Calculations on Ag1 Ca6 Cu3 Mg2 (space group I4mm, no. 107) with AM05 (remark: doubtful: it includes the strain energy of another functional's geometry) yield a formation energy referenced to the P4/mmm phases of Ca3MgAg2 and Ca3MgCu2 of 3.975 meV per atom.
With r2SCAN, we obtain for Cu2HgSiS4 (space group Pmn21) a lattice parameter a of 7.610 Å, a lattice constant b of 6.447 Å, a unit-cell parameter c of 6.266 Å, a D_calc of 5.229 g/cc, an avg. NN distance rNN of 2.232 Å and a mean Si–neighbor distance (4 nearest neighbors) of 2.147 Å. Measurements on Cu2HgSiS4 (Pmn21) find a = 7.592, b = 6.484, c = 6.269 Å (cell quoted from ICSD entry 627928, on the paper's own axes) and a density of 5.2271 g/cm³ (orthorhombic, X-ray density).